According to PBE, Ti2NP [R-3m, No. 166] has an atomic volume of 12 A^3/atom.
According to r²SCAN, Heusler MnCu2In has a D(E) averaged from about 0.2 eV below to about 0.2 eV above EF of 0.325 states/eV per atom, an average electron speed at the Fermi level of 8.434 10⁵ m/s, a spin polarization near the Fermi level of -19.70 % and a maximum site-projected spin moment of 3.878 μ_B.
At the r²SCAN level, Ga3SbS4 [I4/mmm] (-4.5% biaxial strain in the (001) plane) shows an atomic volume of 19 A^3/atom.
At the PBE level, Pb3Si5 [Amm2] (on the lattice of Sn3Si5) shows a D(E) averaged from about 0.2 eV below to about 0.2 eV above EF of 0.199 states/eV per atom.
According to PBE, Nb2TiVSi4 [Pmm2] (remark: doubtful: it includes the strain energy of another functional's geometry) has a formation energy of -0.3 eV per atom.
At the B3LYP level, Na2La2Zr3O10 [I4/mmm, No. 139] (on the lattice of Na2La2Ti3O10) shows a theoretical smallest direct gap of 5.173 eV.
At the GFN1-xTB (tight binding) level, willemite-II Si3N4 [I-43d, No. 220] shows a me* of 0.76 m_e. Experimentally, Si3N4 (amorphous) has an electron mass of 0.5 m_e (film, approximate value).
At the PBE level, RuNi2Co3 [P3m1, No. 156] shows a net spin moment of 0.9 μB per atom.
At the LAK level, Ta3VC4 [P21/m, No. 11] shows a D(E) averaged from about 0.4 eV below to about 0.4 eV above EF of 0.353 states/eV per atom.
According to CHGNet 0.3.0 (machine-learned potential), alpha-Ti3C2Si (+0.8% biaxial strain in the (0001) plane) has a strain energy of 1.274 meV atom⁻¹ and an average in-plane stress (σxx + σyy)/2 (tensile > 0) of 2.170 GPa.
At the PBEsol level, Si4CGe3 [Amm2] (+0.5% uniaxial strain along [010]) shows an atomic volume of 18 A^3/atom.
At the PBE level, SnSiO4 [C2, No. 5] (+3% uniaxial strain along [001]) shows an atomic volume of 18 A^3/atom.
According to r²SCAN, CdAl4O7 [C2/c, No. 15] has a me* of 0.42 m_e.
At the r²SCAN level, a free-standing 2D crystal of AlCl3 (+2% biaxial strain in its plane) (remark: without LO-TO splitting) shows a highest Γ-point phonon frequency of 481 1/cm.
According to PBE, GeCSe4 [Cc] (+2.25% shear strain between [100] and [010]) has an average nearest-neighbor distance of 2.124 angstrom, a minimum distance from Ge to its nearest neighbors of 2.393 angstrom and a distance from germanium to the furthest atom in its first coordination sphere of 2.472 angstrom.
According to PBEsol, In2NP [P3m1, No. 156] (-0.8% uniaxial strain along [1-100]) has a unit cell dimension a of 3.799 angstrom, a lattice parameter c of 6.387 angstrom, a volumetric mass density of 5.679 g cm⁻³, an average nearest-neighbor distance of 2.263 angstrom, a minimum distance from P to its nearest neighbors of 2.456 angstrom and a distance from phosphorus to the furthest atom in its first coordination sphere of 2.550 angstrom.
According to rSCAN, W [Im-3m, No. 229] has an atomic volume of 16 A^3/atom. When W (Im-3m) is measured, the volume is 15.85 Å³/atom (298 K, diffraction).
At the PBE level, Ba2FeNbO6 [P4/mmm, No. 123] shows a unit cell dimension a of 4.032 angstrom, a lattice parameter c of 8.415 angstrom, a volumetric mass density of 6.305 g cm⁻³, an average nearest-neighbor distance of 2.157 angstrom, a minimum distance from O to its nearest neighbors of 1.972 angstrom and a distance from oxygen to the furthest atom in its first coordination sphere of 2.016 angstrom.
At the PBE level, a free-standing 2D crystal of Mo2SeS3 (+1.6% biaxial strain in its plane) (remark: doubtful) shows a CBM depth below vacuum of 4.2 eV.
At the r²SCAN level, Zr3Si3N8 [P31c, No. 159] shows a volumetric mass density of 4.124 g cm⁻³, an average nearest-neighbor distance of 1.823 angstrom, a unit cell dimension a of 8.463 angstrom, a lattice parameter c of 6.103 angstrom and a ⟨d⟩ from the Zr site to its 4 NNs of 2.056 angstrom.
According to PBEsol, cubic SrTiO3 (-0.5% uniaxial strain along [001]) has an atomic volume of 12 A^3/atom. When unstrained SrTiO3 (Pm-3m) is measured, the volume is 11.91 Å³/atom (diffraction).
At the PBEsol level, WMo2 [P-3m1, No. 164] (+3% uniaxial strain along [0001], other dimensions held) shows an average nearest-neighbor distance of 2.727 angstrom, a minimum distance from W to its nearest neighbors of 2.729 angstrom and a distance from tungsten to the furthest atom in its first coordination sphere of 2.800 angstrom.
At the LDA level, PtZrSe4 [P-3m1, No. 164] shows a formation energy of -0.9 eV per atom.
According to PW91, RuO2 [P42/mnm] (-1% uniaxial strain along [001]) has a D(E) averaged from about 0.2 eV below to about 0.2 eV above EF of 0.608 states/eV per atom, a strain energy of 1.318 meV atom⁻¹ and a uniaxial stress (tension positive) of -3.910 GPa.